Simulation summary

Measurements on C6H4CoN4O2 (P212121) find a volume of 11.41 Å³/atom (293 K, diffraction). According to r2SCAN+rVV10, C6H4CoN4O2 in P212121 has a volume of 10.7 Å^3/atom.
According to r2SCAN, LaSi2P6 in Cmc21 has a bulk-to-shear modulus ratio of 1.60, a longitudinal elastic wave velocity (vl) of 5.99 km/s, a shear sound velocity of 3.49 km/s, an average speed of sound of 3.88 km/s, a TD of 418 K and a theoretical minimum κL of 0.95 W/(m K).
At the r2SCAN level, barium nickel germanide (BaNi2Ge2) in Pnma shows a ⟨q_Bader⟩(Ba) of 1.29 e, a ⟨q_Bader⟩(Ni) of -0.30 e and a ⟨q_Bader⟩(Ge) of -0.34 e.
According to r2SCAN, Zr4TaRu5 intermetallic in P4/mmm has an absorptive part of the interband relative permittivity at 3 eV of 21 and an absorptive part of the interband relative permittivity at 5 eV of 14.
At the r2SCAN level, HfBi intermetallic in P213 shows a R at λ = 450 nm of 49 %, a R at λ = 550 nm of 48 %, a R at λ = 633 nm of 48 % and a R at λ = 650 nm of 48 %.
According to r2SCAN, Hf2CoIr2CuGa2 in P-4m2 has a Hf 5d orbital occupancy per atom of 3.1, a barycentre of the filled part of the Hf 5d band referenced to the Fermi energy of -3.24 eV, a Co 3d orbital occupancy per atom of 7.8, a barycentre of the filled part of the Co 3d band referenced to the Fermi energy of -2.34 eV, an Ir 5d orbital occupancy per atom of 8.0 and a barycentre of the filled part of the Ir 5d band referenced to the Fermi energy of -3.23 eV.
At the r2SCAN+rVV10 level, Y8GaGe3Se4 in R-3m shows an unscreened plasma energy of the conduction electrons of 2.04 eV, a lowest of the three principal unscreened plasma energies of 1.48 eV, a lowest plasmon energy of 15.64 eV, an αs (opaque sample) of 59 %, a visible transmittance T_vis at a film thickness of 10 nm of 45 % and a spectral width of the hyperbolic regime of 0.00 eV.
According to r2SCAN, HfCoAl3 intermetallic in Pnma has an absorptive part of the interband relative permittivity at 0.5 eV of 68, an absorptive part of the interband relative permittivity at 0.75 eV of 38, an absorptive part of the interband relative permittivity at 1 eV of 26, an absorptive part of the interband relative permittivity at 1.25 eV of 17, an absorptive part of the interband relative permittivity at 1.5 eV of 18 and an absorptive part of the interband relative permittivity at 2 eV of 17.
According to r2SCAN, yttrium vanadium zinc nitride (Y2VZnN) in P4/mmm has a Drude plasma energy ħΩ_p of 2.50 eV, a Fermi velocity vF (rms) of 4.08 ×10⁵ m/s, a figure of merit ρ0λ of 33.5 ×10⁻¹⁶ Ω m², a lowest plasma frequency ωp of 2.40 eV, a max. plasma freq. of 2.69 eV and a resistivity × MFP along the best axis of 29.7 ×10⁻¹⁶ Ω m².
According to r2SCAN, Na2C2O4N8·3H2O in C2 has an enthalpy of formation of -0.46 eV per atom.
At the r2SCAN level, RuIrGaAl in Pmmm shows an absorptive part of the interband relative permittivity at 0.5 eV of 33, an absorptive part of the interband relative permittivity at 0.75 eV of 12, an absorptive part of the interband relative permittivity at 1 eV of 7.2, an absorptive part of the interband relative permittivity at 1.25 eV of 5.9, an absorptive part of the interband relative permittivity at 1.5 eV of 5.3 and an absorptive part of the interband relative permittivity at 2 eV of 7.4.
According to r2SCAN, Hf2V2Rh in I4/mmm has a Hf 5d orbital occupancy per atom of 3.0, a barycentre of the filled part of the Hf 5d band referenced to the Fermi energy of -2.32 eV, a V 3d orbital occupancy per atom of 3.9, a barycentre of the filled part of the V 3d band referenced to the Fermi energy of -1.39 eV, a Rh 4d orbital occupancy per atom of 8.3 and a barycentre of the filled part of the Rh 4d band referenced to the Fermi energy of -3.29 eV.
According to r2SCAN, silver palladium selenide (AgPdSe2) in R3m has an absorptive part of the interband relative permittivity at 0.5 eV of 40, an absorptive part of the interband relative permittivity at 0.75 eV of 36, an absorptive part of the interband relative permittivity at 1 eV of 24, an absorptive part of the interband relative permittivity at 1.25 eV of 15, an absorptive part of the interband relative permittivity at 1.5 eV of 12 and an absorptive part of the interband relative permittivity at 2 eV of 13.
According to r2SCAN+rVV10, Ba3SbP in Cmmm has a closest Ba–P contact distance of 3.14 Å and a closest Ba–Sb contact distance of 3.43 Å.
At the r2SCAN level, ZrTi4In intermetallic in Cmmm shows a K0 of 100 GPa.
According to HSE06, silver bismuth oxide (Ag5Bi2O6) in P-31m has a computed band gap of 0.00 eV.
According to r2SCAN, zirconium iridium phosphide (Zr2IrP) in P21/m has a CIE L* of 74, a redness (a*) of 1, a yellowness (b*) of 2 and a C* value in CIELAB color space of 2.
According to r2SCAN, Ba2ScNpO6 in Fm-3m has a D_calc of 7.09 g/cm3.
According to r2SCAN, Pt6AuAl intermetallic in P4/mmm has an absorptive part of the interband relative permittivity at 0.5 eV of 100, an absorptive part of the interband relative permittivity at 0.75 eV of 63, an absorptive part of the interband relative permittivity at 1 eV of 39, an absorptive part of the interband relative permittivity at 1.25 eV of 31, an absorptive part of the interband relative permittivity at 1.5 eV of 26 and an absorptive part of the interband relative permittivity at 2 eV of 23.
According to r2SCAN, Sc2OsTl in P4/mmm has an electronic DOS at the Fermi energy of 0.31 per eV per atom.
According to r2SCAN, calcium yttrium gold selenide (CaYAuSe3) in Pnma has a volume of 24.6 Å^3/atom.
According to r2SCAN, CoPd6Zn5 intermetallic in Immm has an enthalpy of formation of -0.49 eV per atom.
At the r2SCAN level, Rh3Ir7 intermetallic in C2/m (remark: metallic, and in good metals electrons carry most of the heat) shows a bulk-to-shear modulus ratio of 1.62, a longitudinal elastic wave velocity (vl) of 5.72 km/s, a shear sound velocity of 3.32 km/s, an average speed of sound of 3.69 km/s, a TD of 455 K and a theoretical minimum κL of 1.2 W/(m K).
According to r2SCAN, MoRu3 intermetallic in Pmmn has a volume of 14.0 Å^3/atom.